formula, symmetry, case, expt., theory, volume [Å³/atom]
LaZnPO, "P4/nmm, no. 129", -, -, SCAN, 18.0
LiBiCl₄, "C2/m, no. 12", -, -, SevenNet-l3i5+D3(BJ) (machine-learned potential), 25.5
GaAl2AsSb2, P3m1, -, -, DFT (PBE), 27.9
Fe₂Co₃Pt₃, "P4mm, no. 99", uniaxially strained by -0.5% along [100], -, DFT (PBEsol), 12.5
AuO2, Fm-3m, -, -, DFT (r2SCAN), 11.3
gallium niobate (GaNbO₄), "Cmmm, no. 65", -, GaNbO4 (C2): volume 12.59 Å³/atom (diffraction), DFT (PBE), 11.3
TiCd₂, "P6₃/mmc, no. 194", -, -, SevenNet-0 (machine-learned potential), 20.0
ordered In₀.₈Ga₀.₂P, "R3m, no. 160", -, -, MACE-MPA-0 (machine-learned potential), 25.6
AuGaF₄, "Cmmm, no. 65", -, -, r2SCAN+D3(BJ)-ATM, 14.7
Ge₂Sb₂Se₂Te₃, "Cm, no. 8", "biaxial ε_∥ = +3%, (001) plane", -, MACE-MPA-0 (machine-learned potential), 32.4
W₆Mo, "Fmmm, no. 69", "biaxial ε_∥ = -1%, (010) plane", -, DFT (r2SCAN), 15.5
LiScNb₂O₆, "P4/mmm, no. 123", -, -, DFT (PBE), 12.5
hexagonal BaVSe3, P63/mmc, -, volume 24.87 Å³/atom (diffraction), DFT (PBE), 25.5
Ca₆MgTl, "R3̄m, no. 166", "biaxial ε_∥ = -1.5%, (0001) plane", -, DFT (r2SCAN), 33.6
Pb3ZrTi2O9, Pm, -0.5% uniaxial strain along [010], -, DFT (r2SCAN), 13.6
Au₂SiP₂, "Cmcm, no. 63", P = 4.5 GPa, -, DFT (PBE), 19.1
hcp zirconium, -, -, volume 23.28 Å³/atom (diffraction), DFT (PBE), 23.6
AuCu3-type YIn₃, "Pm3̄m, no. 221", -, volume 24.33 Å³/atom (diffraction), MACE-MPA-0 (machine-learned potential), 25.1
InBN₂, "P4̄m2, no. 115", -, -, PET-OMat-S+D3(BJ) (machine-learned potential), 10.0
cadmium chloride (CdCl₂), "P4₂/nmc, no. 137", -, CdCl2 (R-3m): volume 24.94 Å³/atom (diffraction), SevenNet-0+D3(BJ) (machine-learned potential), 25.0
BAl3As4, Amm2, -, -, GFN1-xTB (tight binding), 19.5
SnPbSi6, R3m, -1% biaxial strain in the (0001) plane, -, PET-MAD-S 1.6 (machine-learned potential), 23.6
AgAu2, Immm, -3% biaxial strain in the (001) plane, -, DFT (PBEsol), 16.6
CaMgRb2F6, Fm-3m, +0.5% uniaxial strain along [001], -, PET-OMat-S (machine-learned potential), 16.1